## B20 MnSi, ε_biax = -1.5% in the (001) plane
GGA-PBEsol results
density: 6.306 g/cm³
mean distance to the nearest neighbour: 2.245 Å
shortest distance from Mn to its first shell of neighbours: 2.245 Å
longest distance from Mn to its first shell of neighbours: 2.753 Å
strain normal to the (001) plane: 0.911 %
measured: unstrained MnSi (cubic, P213): density = 5.98 g/cm³

## Ba2FeSnO6 in Fm-3m
GGA-PBEsol results
density: 6.900 g/cm³
mean distance to the nearest neighbour: 2.143 Å
lattice constant a: 8.066 Å
shortest distance from Sn to another atom: 2.084 Å

## monoclinic ordered Bi2Se0.5Te2.5 in #8
rVV10 results
density: 7.436 g/cm³
mean distance to the nearest neighbour: 2.981 Å
lattice constant a: 15.92 Å
lattice constant b: 4.370 Å
lattice constant c: 9.995 Å
β of the conventional cell: 94.05 °

## CdZnO2 in P-6m2
GGA-PBE results
density: 6.129 g/cm³
mean distance to the nearest neighbour: 2.157 Å
lattice constant a: 3.736 Å
lattice constant c: 4.702 Å
mean distance from the Cd site to its 5 nearest neighbours: 2.235 Å

## cubic TiZrBa2O6 in #225, ε_biax = +1% in the (001) plane
GGA-PBEsol results
density: 6.186 g/cm³
mean distance to the nearest neighbour: 2.173 Å
shortest distance from Zr to its first shell of neighbours: 2.086 Å
longest distance from Zr to its first shell of neighbours: 2.113 Å
strain normal to the (001) plane: -0.592 %

## trigonal Ga2InBi3N6 in #156
GGA-PBEsol results
density: 8.263 g/cm³
mean distance to the nearest neighbour: 2.123 Å
lattice constant a: 3.430 Å
lattice constant c: 19.04 Å
mean distance from the Bi site to its 4 nearest neighbours: 2.362 Å

## L12 NiFe3 in #221, under uniaxial strain of -0.5% in the [001] direction
GGA-PBEsol results
density: 8.927 g/cm³
mean distance to the nearest neighbour: 2.457 Å
shortest distance from Ni to its first shell of neighbours: 2.457 Å
longest distance from Ni to its first shell of neighbours: 2.465 Å
mean transverse strain: 0.193 %

## RuPt2Ni3Si6 in P4mm
GGA-PBEsol results
density: 9.075 g/cm³
mean distance to the nearest neighbour: 2.344 Å
lattice constant a: 3.235 Å
lattice constant c: 14.62 Å
mean distance from the Ru site to its 6 nearest neighbours: 2.488 Å

## orthorhombic Si7C3 in #44, under 16 GPa pressure
GGA-PBEsol results
density: 3.303 g/cm³
mean distance to the nearest neighbour: 1.939 Å
shortest distance from C to its first shell of neighbours: 1.566 Å
longest distance from C to its first shell of neighbours: 1.865 Å
change in volume: -17.67 %

## tetragonal Co2SrAs2 in #139
r²SCAN results
density: 6.517 g/cm³
mean distance to the nearest neighbour: 2.503 Å
lattice constant a: 3.991 Å
lattice constant c: 11.37 Å
mean distance from the Sr site to its 20 nearest neighbours: 3.502 Å
measured: a = 3.947, c = 11.773 Å (ThCr2Si2-type body-centred tetragonal, diffraction)

## 1T-TiTe2 in P-3m1
PBE+D3(BJ) results
density: 6.677 g/cm³
mean distance to the nearest neighbour: 2.748 Å
lattice constant a: 3.694 Å
lattice constant c: 6.378 Å
mean distance from the Ti site to its 6 nearest neighbours: 2.748 Å
measured: density = 6.28 g/cm³, a = 3.764 Å (CdI2 type, X-ray diffraction)

## monoclinic AlBAs2 in #12
rVV10 results
density: 4.128 g/cm³
mean distance to the nearest neighbour: 2.118 Å
lattice constant a: 12.66 Å
lattice constant b: 3.671 Å
lattice constant c: 6.579 Å
β of the conventional cell: 99.28 °

## Al6P3As2Sb in P3m1
GGA-PBE results
density: 3.149 g/cm³
mean distance to the nearest neighbour: 2.434 Å
lattice constant a: 4.017 Å
lattice constant c: 19.86 Å
mean distance from the Al site to its 4 nearest neighbours: 2.470 Å

## ZnSnO2 in P21/m
rev-vdW-DF2 results
density: 5.824 g/cm³
mean distance to the nearest neighbour: 2.046 Å
lattice constant a: 4.857 Å
lattice constant b: 3.488 Å
lattice constant c: 7.410 Å
β of the conventional cell: 101.0 °

## trigonal Cd2CaAs2 in #164
GGA-PBEsol results
density: 5.857 g/cm³
mean distance to the nearest neighbour: 2.761 Å
lattice constant a: 4.378 Å
lattice constant c: 7.085 Å
mean distance from the As site to its 7 nearest neighbours: 2.855 Å
measured: density = 5.74 g/cm³ (CaAl2Si2 type, X-ray density, X-ray diffraction), a = 4.391, c = 7.184 Å (CaAl2Si2 type, X-ray diffraction)

## monoclinic PtTiS4 in #10
rev-vdW-DF2 results
density: 5.437 g/cm³
mean distance to the nearest neighbour: 2.417 Å
lattice constant a: 5.593 Å
lattice constant b: 3.492 Å
lattice constant c: 5.806 Å
β of the conventional cell: 91.64 °